First-principles data

Hf3PtSi4 (hafnium platinum silicide) (Pm) by PET-OMat-S (machine-learned potential) (remark: without LO-TO splitting) → highest optical phonon frequency at Γ 388 cm^-1
ZnSe (zinc selenide) (P6_3mc), fixed ZnS cell by DFT (PBE) (remark: without LO-TO splitting) → highest optical phonon frequency at Γ 263 cm^-1 [experimental value: unstrained ZnSe (zinc blende, F-43m): highest zone-centre phonon 205 cm⁻¹ (powder, 300 K, Raman scattering)]
TiNbMoN3 (titanium niobium molybdenum nitride) (P3m1) by SevenNet-0 (machine-learned potential) (remark: without LO-TO splitting) → highest optical phonon frequency at Γ 569 cm^-1
MgGeN2 (P3m1) by vdW-DF-C09 (remark: without LO-TO splitting) → highest optical phonon frequency at Γ 786 cm^-1